First-principles data

We ran HSE06 on the (001) surface of NiTa2O6 (P42/mnm) (18.0 Å film) and found that its E_vac − E_CBM is 4.26 eV.
We ran r2SCAN on a (001)-oriented surface of monoclinic Sr₂SiF₈ (#12) (13.1 Å thick) (remark: doubtful) and found that its theoretical Eg (direct) is 6.261 eV.
When rhombohedral PdW₁₅ intermetallic (#166) (dopants close together) is calculated with r²SCAN+SOC, the N(E) within ~0.4 eV of EF is 0.470 states/eV per atom.
We ran r2SCAN on monoclinic YTlP₂Se₆ (#4) and found that its a is 6.815 Å, its b is 7.611 Å, its lattice parameter c is 10.38 Å and its cell angle beta (conventional cell) is 91.37 °. Experiment gives YTlP2Se6 (P21) a = 6.767, b = 7.544, c = 10.218 Å (single crystal, single-crystal X-ray diffraction, on the paper's own axes).
We ran r2SCAN on monoclinic HfTi₂SnS₈ (hafnium titanium tin sulfide) (#12) and found that its N(E) within ~0.4 eV of EF is 0.130 states/eV per atom.
When a (100)-oriented surface of orthorhombic ordered Cd₀.₆Hg₀.₄Te (#44) (4.6 Å thick) is calculated with PBEsol, the ionization potential (IP) is 5.20 eV.
When a neutral carbon vacancy (next to 1 Mo and 3 Si) in rhombohedral Ti₂Si₂MoC₅ (#160) (40-atom supercell, elemental reference states) is calculated with r²SCAN+SOC (remark: doubtful: it includes the strain energy of another functional's geometry), the formation energy is 1.52 eV.
We ran r²SCAN-L on a neutral interstitial nitrogen atom in tetragonal Y₂Pt₃AlSi₄ (yttrium platinum aluminum silicide) (#115) (30-atom supercell, elemental reference states) (remark: doubtful: it includes the strain energy of another functional's geometry) and found that its formation energy is 0.25 eV.
When hexagonal Zr₂Ge (zirconium germanide) (#189) is calculated with PET-OMAD-S (machine-learned potential), the E_form is -0.77 eV atom⁻¹.
We ran r2SCAN on a neutral aluminum vacancy (next to 8 Co) in tetragonal Co₃NiAl₄ intermetallic (#123) (32-atom supercell, elemental reference states) and found that its formation energy is 3.83 eV.
We ran vdW-DF2 on Au substituting for Ag (4-fold site) in Sr2Ag3ZnAl4 (C222) (1 in 9) (remark: doubtful: it includes the strain energy of another functional's geometry) and found that its substitutional energy is -0.91 eV.
When a (001)-oriented surface of orthorhombic MgV₅Ru₆ intermetallic (#71) (12.6 Å thick) is calculated with r²SCAN+rVV10, the work function Φ is 4.96 eV.